{"compound": "Ti2CGe MAX phase", "method": "r2SCAN", "mean density of states in a window of roughly ±0.2 eV centred on E_F [states/eV per atom]": 0.392}
{"compound": "ZrGeO4", "space_group": "Pmc21", "method": "rigid-ion Morse (force field)", "remark": "doubtful: it relaxed to a cell whose proportions differ from the given one's by over 8%", "bulk elastic modulus [GPa]": 183, "observed": "ZrGeO4 (I41/a): bulk modulus = 238 GPa (high-pressure angle-dispersive powder X-ray diffraction)"}
{"compound": "tetragonal TiTaW2Mo4", "space_group": "P4/mmm, #123", "method": "PBEsol", "softest optical mode frequency at q = 0 (negative if unstable) [cm⁻¹]": 119.4}
{"compound": "W2MoSi6", "space_group": "C222", "method": "PBEsol", "remark": "without LO-TO splitting", "highest optical phonon frequency at Γ [cm⁻¹]": 421}
{"compound": "rhombohedral Sc4Al3N7", "space_group": "R-3m, #166", "system": "(0001) plane strained biaxially by -3%", "method": "r2SCAN", "ε_zz (z normal to the (0001) plane) [%]": 1.068}
{"compound": "tetragonal Ni2NCl", "space_group": "P-4m2, #115", "method": "PET-OMAD-S (machine-learned potential)", "Voigt–Reuss–Hill shear modulus [GPa]": 14.14, "Young's modulus (Voigt–Reuss–Hill average) [GPa]": 40.41, "single-crystal elastic constant C11 [GPa]": 154.4, "single-crystal elastic constant C12 [GPa]": 21.24, "single-crystal elastic constant C13 [GPa]": 86.29, "single-crystal elastic constant C33 [GPa]": 223.8}
{"compound": "In2GaAlN4", "space_group": "P3m1", "system": "+1% biaxial strain in the (0001) plane", "method": "PBEsol", "electron band mass [m_e]": 0.09}
{"compound": "tetragonal SnWO5", "space_group": "I4mm, #107", "system": "under an applied pressure of 6 GPa", "method": "BLYP", "volume [A^3/atom]": 18.7}
{"compound": "orthorhombic Ba2OBr2", "space_group": "Cmmm, #65", "method": "SevenNet-0 (machine-learned potential)", "bulk elastic modulus [GPa]": 31}
{"compound": "monoclinic ordered Ge0.25Si0.75O2", "space_group": "C2, #5", "method": "PBE", "volume [A^3/atom]": 15.4}
{"compound": "tetragonal In5N3As2", "space_group": "I-4m2, #119", "method": "PET-OMat-S (machine-learned potential)", "remark": "without LO-TO splitting", "highest optical phonon frequency at Γ [cm⁻¹]": 440}
{"compound": "orthorhombic Pt3NiSi4", "space_group": "Pmc21, #26", "system": "(001) plane strained biaxially by +0.75%", "method": "SevenNet-l3i5 (machine-learned potential)", "volume [A^3/atom]": 14.7}
{"compound": "Fe7Pt8Ni", "space_group": "Cmmm", "system": "-1% biaxial strain in the (001) plane", "method": "PBEsol", "volume [A^3/atom]": 13.2}
{"compound": "orthorhombic B5Sb3As2", "space_group": "Imm2, #44", "method": "PBEsol", "calculated lowest direct bandgap [eV]": 0.670}
{"compound": "LuNbO4", "space_group": "P-4m2", "system": "at 8 GPa", "method": "mBJ", "calculated VBM–CBM gap [eV]": 2.06}
{"compound": "orthorhombic In6PNAs4", "space_group": "Pmm2, #25", "system": "(001) plane strained biaxially by -2.4%", "method": "PBEsol", "volume [A^3/atom]": 24.7}
{"compound": "rhombohedral HgBiO2", "space_group": "R-3m, #166", "method": "PBE+D3(BJ)", "mean density of states in a window of roughly ±0.2 eV centred on E_F [states/eV per atom]": 0.561, "average v_F [10⁵ m/s]": 3.315, "structural energy difference relative to the P63/mmc form [meV/atom]": -0.37}
{"compound": "monoclinic Pt2Ir2SiGe3", "space_group": "Pm, #6", "method": "LDA", "remark": "doubtful: it includes the strain energy of another functional's geometry", "ΔH_f [eV/atom]": -0.53}
{"compound": "trigonal Sc2Ge2Se5", "space_group": "P-3m1, #164", "method": "HSE06", "calculated VBM–CBM gap [eV]": 1.19}
{"compound": "rhombohedral LiCoOSe", "space_group": "R3m, #160", "system": "under an applied pressure of 3 GPa", "method": "r2SCAN", "remark": "doubtful", "hole effective mass (harmonic mean over directions) [m_e]": 3.314}
{"compound": "CuSbTe2", "space_group": "Pmn21", "method": "PBE+D3(BJ)", "volume [A^3/atom]": 24.3}
{"compound": "monoclinic Ga2GeSiO7", "space_group": "Cm, #8", "method": "MS2", "calculated VBM–CBM gap [eV]": 3.06}
{"compound": "trigonal HfNb2CN2", "space_group": "P3m1, #156", "system": "+3% biaxial strain parallel to (0001), zero out-of-plane strain", "method": "LDA", "mean density of states in a window of roughly ±0.2 eV centred on E_F [states/eV per atom]": 0.412, "strain energy [meV/atom]": 40.29, "mean in-plane stress (negative in compression) [GPa]": 19.34}
{"compound": "RbCl", "space_group": "Fm-3m", "system": "on the lattice of KCl", "method": "r2SCAN", "calculated VBM–CBM gap [eV]": 6.04, "observed": "unstrained RbCl (rocksalt, Fm-3m): band gap = 8.2 eV (80 K, direct, Γ15(3/2)-Γ1 interband threshold, optical absorption)"}
{"compound": "cubic La2RuSbO6", "space_group": "Fm-3m, #225", "method": "LDA", "softest optical mode frequency at q = 0 (negative if unstable) [cm⁻¹]": -239.6}
{"compound": "tetragonal SrZrO3", "space_group": "P4mm, #99", "method": "PBEsol", "softest optical mode frequency at q = 0 (negative if unstable) [cm⁻¹]": 64.20}
{"compound": "cubic Li2LaIn", "space_group": "Fm-3m, #225", "method": "PBEsol", "mean density of states in a window of roughly ±0.2 eV centred on E_F [states/eV per atom]": 0.271, "average v_F [10⁵ m/s]": 3.528, "direction-averaged Drude plasma frequency [eV]": 1.873, "orientation-averaged ρλ product [10⁻¹⁶ Ω m²]": 52.24}
{"compound": "monoclinic HgMnS2", "space_group": "Cm, #8", "system": "(001) plane strained biaxially by -1.6%", "method": "PBE", "net magnetization [μB per atom]": 0.00}
{"compound": "tetragonal KMgBi", "space_group": "P4/nmm, #129", "method": "PBEsol", "electron band mass [m_e]": 0.06}
{"compound": "Ta2NbCo9", "space_group": "P4/mmm", "system": "-0.75% uniaxial strain along [110]", "method": "SevenNet-0 (machine-learned potential)", "strain energy [meV/atom]": 0.398, "uniaxial stress (tension positive) [GPa]": -1.440}
{"compound": "rhombohedral ordered Hf0.4Ti0.6O2", "space_group": "R-3m, #166", "system": "under an applied pressure of 5 GPa", "method": "SevenNet-l3i5+D3(BJ) (machine-learned potential)", "volume [A^3/atom]": 9.7}
{"compound": "monoclinic AlInGa2Sb4", "space_group": "Pm, #6", "system": "(001) plane strained biaxially by -0.8%", "method": "PBE", "remark": "doubtful: the k-mesh, or the interpolation on it, may be too coarse", "c-axis lattice parameter [Å]": 9.010, "mass density [g cm⁻³]": 5.099, "average distance from each atom to its closest neighbor [Å]": 2.705, "minimum distance from In to its nearest neighbors [Å]": 2.822, "d_max from In to its first coordination shell [Å]": 2.847, "ε_zz (z normal to the (001) plane) [%]": 0.484}